{"formula": "rhombohedral RbSrCaO6I", "sg": "R3, rhombohedral", "xc": "SevenNet-l3i5 (machine-learned potential)", "volume per atom [Å³/atom]": 16.8}
{"formula": "monoclinic SnPtS3Se", "sg": "Cm, monoclinic", "xc": "r2SCAN+rVV10", "volume per atom [Å³/atom]": 22.3}
{"formula": "trigonal CaScCu2Pb2", "sg": "P-3m1, trigonal", "case": "+1.5% biaxial strain parallel to (0001)", "xc": "vdW-DF3-opt2", "volume per atom [Å³/atom]": 21.8}
{"formula": "rhombohedral CaAl2Sb2", "sg": "R-3m, rhombohedral", "xc": "DFT (PBEsol)", "volume per atom [Å³/atom]": 28.0}
{"formula": "cubic TiSe2", "sg": "Fd-3m, cubic", "xc": "DFT (PBEsol)", "volume per atom [Å³/atom]": 21.1, "measured": "TiSe2 (P-3m1): volume = 21.80 Å³/atom (diffraction)"}
{"formula": "cubic NiSi2", "sg": "Fm-3m, cubic", "case": "[110] axis strained uniaxially by +1%", "xc": "r2SCAN meta-GGA", "volume per atom [Å³/atom]": 13.1, "measured": "unstrained NiSi2 (Fm-3m): volume = 13.17 Å³/atom (diffraction)"}
{"formula": "hexagonal TiPtSi", "sg": "P-62m, hexagonal", "xc": "DFT (PBEsol)", "volume per atom [Å³/atom]": 14.6}
{"formula": "BaGa2B2O7", "sg": "R32", "xc": "SevenNet-l3i5 (machine-learned potential)", "volume per atom [Å³/atom]": 16.1, "measured": "BaGa2B2O7 (Cmcm): volume = 12.36 Å³/atom (diffraction)"}
{"formula": "orthorhombic P2Te5", "sg": "Fdd2, orthorhombic", "xc": "r2SCAN meta-GGA", "remark": "doubtful: it relaxed to a cell whose proportions differ from the given one's by over 8%", "volume per atom [Å³/atom]": 43.3}
{"formula": "rhombohedral MgLa2HfO6", "sg": "R-3, rhombohedral", "xc": "HSE06 hybrid DFT", "volume per atom [Å³/atom]": 13.0}
{"formula": "cubic RuPd3Al4", "sg": "Im-3m, cubic", "xc": "PET-OMAD-S (machine-learned potential)", "volume per atom [Å³/atom]": 13.7}
{"formula": "TiGaSi", "sg": "Cmcm", "case": "+1.6% uniaxial strain along [010]", "xc": "r2SCAN+SOC", "volume per atom [Å³/atom]": 15.1}
{"formula": "hexagonal MgTi5", "sg": "P-6m2, hexagonal", "case": "under 10 GPa", "xc": "OFR2", "volume per atom [Å³/atom]": 16.2}
{"formula": "monoclinic AgAl2Te3I", "sg": "Cm, monoclinic", "xc": "r2SCAN meta-GGA", "volume per atom [Å³/atom]": 33.8}
{"formula": "monoclinic ordered PtS0.5Se1.5", "sg": "Cm, monoclinic", "case": "under 2 GPa", "xc": "rVV10", "volume per atom [Å³/atom]": 20.3}
{"formula": "tetragonal Pd5Ni", "sg": "P4/mmm, tetragonal", "xc": "DFT (PBEsol)", "volume per atom [Å³/atom]": 13.9}
{"formula": "tetragonal Mg4CuGa", "sg": "I422, tetragonal", "case": "-3% biaxial strain parallel to (100)", "xc": "DFT (PBEsol)", "volume per atom [Å³/atom]": 18.3}
{"formula": "monoclinic NaCd2ScSe3S", "sg": "Cm, monoclinic", "xc": "MACE-MPA-0+D3(BJ) (machine-learned potential)", "volume per atom [Å³/atom]": 28.2}
{"formula": "monoclinic Sr2GeO4", "sg": "P21/m, monoclinic", "xc": "MS-B86bl", "volume per atom [Å³/atom]": 16.5}
{"formula": "hexagonal Te2Se", "sg": "P63mc, hexagonal", "case": "under 6 GPa", "xc": "rVV10", "volume per atom [Å³/atom]": 27.9}
{"formula": "orthorhombic V2CuS4", "sg": "Imm2, orthorhombic", "xc": "r2SCAN meta-GGA", "volume per atom [Å³/atom]": 18.2}
{"formula": "tetragonal ordered NaBr0.5Cl0.5", "sg": "P4/nmm, tetragonal", "case": "4/4 SL", "xc": "DFT (PBEsol)", "volume per atom [Å³/atom]": 24.0}
{"formula": "NaSc2BiO6", "sg": "R3", "case": "at 4 GPa", "xc": "optPBE-vdW", "volume per atom [Å³/atom]": 12.8}
{"formula": "orthorhombic RuGa2", "sg": "Fddd, orthorhombic", "case": "under 1.5 GPa", "xc": "MS2", "volume per atom [Å³/atom]": 13.7}